[GGA-PBEsol] sulvanite-type copper tantalum sulfide [P-43m]: minimum optical phonon frequency ω_min at the Γ point (imaginary modes negative) = 87.39 1/cm, average high-frequency dielectric constant = 6.388, orientationally averaged refractive index in the long-wavelength limit = 2.527, n_e − n_o = 0.000; vs experiment: Cu3TaS4 (P-43m): refractive index 2.45 (film, at 477 nm, optical interference fringes)
[MACE-MPA-0 (machine-learned potential)] trigonal ordered Cd0.5Zn0.5S0.75Se0.25 [P3m1], (0001)-plane biaxial strain: +1% (remark: without LO-TO splitting): highest Γ-point phonon frequency = 301 1/cm
[SevenNet-0 (machine-learned potential)] tetragonal ordered W0.75Mo0.25Ge0.25Si1.75 [I4mm], (110)-plane biaxial strain: -3%: volume = 13.6 A^3/atom
[GGA-PBE] InY2AlN4 [P-4m2], +0.5% uniaxial strain along [100]: c-axis lattice parameter = 8.687 Å, crystal density = 5.123 g cm⁻³, average nearest-neighbor distance ⟨d_NN⟩ = 2.136 Å, d_min(Al–first shell) = 1.961 Å, longest Al–neighbour distance in the first coordination sphere = 1.969 Å, average lateral strain = -0.250 %
[PET-MAD-S 1.6 (machine-learned potential)] δ-titanium mononitride, +4.5% [001]/[110] shear strain: strain-induced change in total energy = 7.135 meV atom⁻¹, shear stress = 5.378 GPa
[GFN1-xTB (tight binding)] trigonal W2MoReS8 [P3m1] (remark: doubtful: it relaxed to a cell whose proportions differ from the given one's by over 8%): volume = 17.3 A^3/atom
[HSE06@PBE] SrSn3O4, nanosheet: theoretical bandgap energy = 2.69 eV
[AM05] defect chalcopyrite cadmium indium telluride [I-4]: volume = 35.0 A^3/atom; vs experiment: volume 34.10 Å³/atom (diffraction)
[DFT-LDA] monoclinic PdPTe [Cm]: d_min(Te–first shell) = 2.629 Å, longest Te–neighbour distance in the first coordination sphere = 2.783 Å
[GGA-PBE] Pb2HfSnO6 [P4/mmm]: volume = 14.2 A^3/atom
[HSEsol] InSbSeTe2, sheet: theoretical bandgap energy = 1.10 eV
[SevenNet-0 (machine-learned potential)] monoclinic Al4SnO8 [C2/m], (001)-plane biaxial strain: +0.75%: volume = 11.0 A^3/atom